When Mg2SiGeN4 (Pc) is calculated with DFT-LDA (remark: doubtful: it includes the strain energy of another functional's geometry), the enthalpy of formation is -1.16 eV/atom. We ran GGA-PBE on the half-Heusler ScAuSn(110) surface (F-43m) (20.7 Å film) and found that its work function Φ is 4.04 eV. We ran r²SCAN on RhGe (Pnma) and found that its lattice parameter along the a axis is 5.654 Å, its cell length b is 3.331 Å and its unit-cell parameter c is 6.417 Å. As measured, it has a = 5.7, b = 3.25, c = 6.48 Å (diffraction, on the paper's own axes). We ran MEAM (force field) on the (111) surface of L12 FeNi3 (Pm-3m) (6.0 Å film) and found that its surface energy γ is 1.92 J/m^2. When α-SrSi2 is calculated with PET-OMAD-S (machine-learned potential), the enthalpy of formation is -0.42 eV/atom. When SrSi2 (I41/amd) is measured, the formation enthalpy is -120.9 kJ/mol (298 K, Knudsen effusion mass spectrometry and weight loss). We ran r²SCAN on a neutral Sn monovacancy in Hf2CSn MAX phase (32-atom cell, from the pure elements) and found that its E_f is 2.25 eV. When a Hg dopant on an Ag site (site 1 of 2) in Ag3AsSe4 (I-42m) (1 in 12) is calculated with r²SCAN, the lattice parameter along the a axis is 6.031 Å, the unit-cell parameter c is 11.61 Å, the mean distance between the dopant and its 4 nearest neighbours is 2.686 Å and the atomic volume change ΔΩ/Ω_0 is 1.057 %. When a neutral Ge vacancy (next to 3 Ge and 1 Si) in Sn3SiGe4 (Cm) (under -0.5% of biaxial strain in the (11-20) plane (on the ordered crystal's own axes), 32-atom cell, from the pure elements) is calculated with r²SCAN (remark: doubtful: it includes the strain energy of another functional's geometry), the E_f is 2.62 eV. When a neutral O interstitial in LaYTa2O8 (P2) (24-atom cell, from the pure elements) is calculated with MACE-MPA-0 (machine-learned potential), the E_f is 1.26 eV. When the (010) surface of Si2CGe (Cm) (8.6 Å film) is calculated with GGA-PBEsol, the work function Φ is 4.66 eV. When FeOCl (Pmmn) is calculated with rev-vdW-DF2, the lattice parameter along the a axis is 3.256 Å, the cell length b is 3.726 Å, the unit-cell parameter c is 7.766 Å, the mass density is 3.782 g/cm³, the average nearest-neighbor distance ⟨d_NN⟩ is 2.046 Å and the mean interlayer d-spacing is 7.766 Å. In the lab, it shows a = 3.79 Å (on the paper's own axes) and a density of 3.606 g/cm³ (single crystal, X-ray density). When a sheet of BiAsSeTe2 (R3m) (1 layer) is calculated with optB86b-vdW, the EA is 4.55 eV. When the CaEu(11-20) surface (P-6m2) (11.7 Å film) is calculated with r²SCAN, the surface energy γ is 0.54 J/m^2. We ran HSE06@PBE on the GeSi5(100) surface (Imm2) (3.9 Å film, hydrogen-capped) and found that its theoretical electronic band gap is 2.87 eV. We ran SCAN on a (100) thin film of HfWNi4 (about 8 Å thick ({001} on the underlying tetragonal axes)) and found that its D(E) averaged from about 0.2 eV below to about 0.2 eV above E_F is 0.796 states/eV per atom. When a sheet of Ge2P2Te (P-3m1) (1 layer) is calculated with PBE+D3(BJ), the D(E) averaged from about 0.2 eV below to about 0.2 eV above E_F is 0.388 states/eV per atom. We ran GGA-PBEsol on the W2C(001) surface (Pbcn) (5.2 Å film) and found that its work function Φ is 4.12 eV. As measured, W2C (phase not stated) has a work function of 3.8 eV. We ran r²SCAN on a C dopant on a N site (site 1 of 3) in HfNb2Mo3N6 (P-6m2) (4.17% C) and found that its lattice parameter along the a axis is 2.950 Å, its unit-cell parameter c is 16.70 Å, its mean distance between the dopant and its 6 nearest neighbours is 2.181 Å and its atomic volume change ΔΩ/Ω_0 is 0.022 %. We ran PET-OMat-S (machine-learned potential) on the orthorhombic MoGe2(100) surface (6.3 Å film) and found that its surface energy γ is 1.45 J/m^2. When the rock-salt MnO(001) surface (6.7 Å film) is calculated with DFT-LDA (remark: not the ground state), the net magnetization is 2.45 μB/atom. When an In dopant on a Ge site (site 3 of 5) in Ge5SiN8 (Pm) (20% In) is calculated with DFT-LDA (remark: doubtful), the total spin magnetic moment of the cell is 0.193 Bohr magnetons and the max. atomic spin moment m_s is 0.068 Bohr magnetons. We ran GGA-PBE on the MoSiC2(11-20) surface (P63mc) (4.7 Å film) and found that its average nearest-neighbor distance ⟨d_NN⟩ is 1.883 Å, its slab thickness between the outermost nuclei is 3.239 Å and its shortest interatomic distance d_min is 1.835 Å. When a neutral P monovacancy (site 3 of 5) in Ga3Al3P5As (P3m1) (36-atom cell, from the pure elements) is calculated with PET-OMat-S+D3(BJ) (machine-learned potential), the E_f is 3.75 eV. When Sc5InN6 (Cmmm) is calculated with GGA-PBE, the G_VRH is 136.9 GPa, the polycrystalline Young's modulus (Hill) is 331.7 GPa, the ν_VRH is 0.211, the longitudinal sound velocity v_l (polycrystalline) is 8.678 km s⁻¹ and the polycrystalline shear wave velocity is 5.250 km s⁻¹.